DFT results

Ca5Sm2Rh (P-6m2), no spin
functional: r²SCAN
mass density: 3.33 g/cm3
D(EF): 1.189 per eV per atom

tetragonal NaSrTaWO6 (P4mm, no. 99)
functional: r²SCAN
volume per atom: 12 A^3/atom

rhombohedral RbHg3Cd3GeAs3S12 (R3, no. 146), (02-21) face
functional: r2SCAN+rVV10
surface formation energy: 0.5 J m⁻²

tetragonal K5Ni2O4F (I4/mmm, no. 139)
functional: r2SCAN+U
volume per atom: 20 A^3/atom

β-NiGa, wavelength: 633, thickness: 10
functional: r²SCAN
minimum principal-axis plasma energy ħω_p,min: 7.38 eV
median-to-maximum ratio of the plasma frequencies along the three principal axes: 1
R at 633 nm: 38 %
plasmonic quality factor −ε1/ε2 at 633 nm: 0.00
CIE L*: 72
a* (+ red, − green): -7

O1-NiO2 (P-3m1), temperature: 600, bands: hse06, carriers: electrons, doping: 19
functional: r2SCAN's bands fitted to HSE06's (with spin-orbit coupling)
HSE06 band gap of the underlying bands, including spin–orbit coupling: 2.68 eV

BiAs (Pnma)
functional: r²SCAN
volume per atom: 30 A^3/atom

hexagonal La6CuCd (P-6, no. 174)
functional: r²SCAN
volume per atom: 31 A^3/atom

monoclinic Ba2CuO3 (C2/m, no. 12)
functional: r2SCAN+U with independent particles and r2SCAN+U's gap, at long wavelengths
Δn(ω→0) in the IPA: 2.437
independent-particle refractive index in the long-wavelength limit: 3.19

Na6Fe3(PO4)4 (P-1)
functional: HSE06, on the structure from r2SCAN+U, of the electrons alone, at long wavelengths
n: 1.641
optical birefringence: 0.020

hexagonal Ti2NbCN2 (P63mc, no. 186)
functional: GGA-PBEsol
magnetization M: 0.0 Bohr magnetons per atom

orthorhombic PbPtO2 (Imma, no. 74)
functional: r2SCAN+rVV10
formation enthalpy: -0.9 eV atom⁻¹

cubic MgPd3O4 (Pm-3n, no. 223)
functional: HSE
computed smallest direct gap: 0.40 eV
mass density: 7.45 g/cm3
energy relative to the most stable decomposition products: 152 meV/atom

monoclinic TlAcO3 (P21/m, no. 11)
functional: r²SCAN
formation enthalpy: -2.2 eV atom⁻¹

orthorhombic DyGa (Cmcm, no. 63), (010) face
functional: r²SCAN
workfunction: 3.0 eV

ZnAlP2N5 (Cm), (100) surface
functional: r²SCAN
remark: may be polar
surface formation energy: 1.6 J m⁻²

monoclinic Rb2UWSb2O12 (C2/m, no. 12)
functional: HSE
computed smallest direct gap: 3.54 eV

trigonal LaGeTaO6 (P312, no. 149)
functional: r²SCAN
electronic part of the relative permittivity (εel): 4.05
minimum optical phonon frequency at q = 0: 93 cm⁻¹
maximum zone-center phonon frequency with LO-TO splitting: 762 cm⁻¹
wavenumber of the lowest infrared-active vibration: 93 cm⁻¹
zero-frequency birefringence: 0.12

monoclinic nickel niobate (P21/c, no. 14)
functional: r2SCAN+U, with HSE06's ε∞
maximum zone-center phonon frequency with LO-TO splitting: 864 cm⁻¹
zero-frequency birefringence: 1.59

rhombohedral tungsten(VI) oxide (R3c, no. 161)
functional: r²SCAN
volume per atom: 13 A^3/atom
lab value: WO3 (P21/c): volume 13.22 Å³/atom (diffraction)

ZnScGaS4 (I-4)
functional: r2SCAN, Reuss's bound at 300 K
r2SCAN Reuss-averaged bulk modulus at room temperature: 42.3 GPa

hexagonal MgHfB4 (P6/mmm, no. 191), (0001) face
functional: r²SCAN
workfunction: 3.5 eV

xenotime-type scandium arsenate
functional: r2SCAN, at 300 K with vibrations
r2SCAN volume at room temperature including vibrational effects: 11.64 A^3/atom

β-thorium disilicide, spin-orbit: if heavy
functional: Eliashberg theory (on r2SCAN's linear response, with PBEsol's spin-orbit correction)
isotropic Eliashberg Tc: 0.6 K
superconducting transition temperature from anisotropic Eliashberg theory in r2SCAN, including any correction for spin-orbit coupling: 0.8 K
electron-phonon coupling strength: 0.44
Allen-Dynes logarithmic average frequency ωln (r2SCAN, any SOC correction included): 19.6 meV
Sommerfeld coefficient γ (r2SCAN, SOC-corrected where applicable): 4.13 mJ/(mol K²)
intrinsic London penetration depth from r²SCAN, with any correction for spin-orbit coupling: 44 nm
lab value: superconducting temperature 2.4 K (β)